Calculated properties

SC16 gallium monoarsenide [#205] by Tersoff (force field) -> cell volume per atom 20.5 Å³ per atom [experimental value: GaAs (F-43m): volume 22.59 Å³/atom (diffraction)]
MgHfN2 [#166] by LDA -> cell volume per atom 10.9 Å³ per atom
Ca3Zn2Ga [#123], +1% biaxial strain in the (100) plane by MS-B86bl -> cell volume per atom 25.7 Å³ per atom
SnPb2SiO8 [C2/m] by PBEsol -> cell volume per atom 11.9 Å³ per atom
Y3BiO [Pm-3m] by HSE12s -> cell volume per atom 21.9 Å³ per atom
MgPb3S2Se2 [#160] by r2SCAN -> cell volume per atom 25.8 Å³ per atom
ordered Hf0.5Zr0.5S2 [#10] by SevenNet-0+D3(BJ) (machine-learned potential) -> cell volume per atom 21.6 Å³ per atom
Sc3RuAg2 [P4/mmm] by MS-B86bl -> cell volume per atom 18.9 Å³ per atom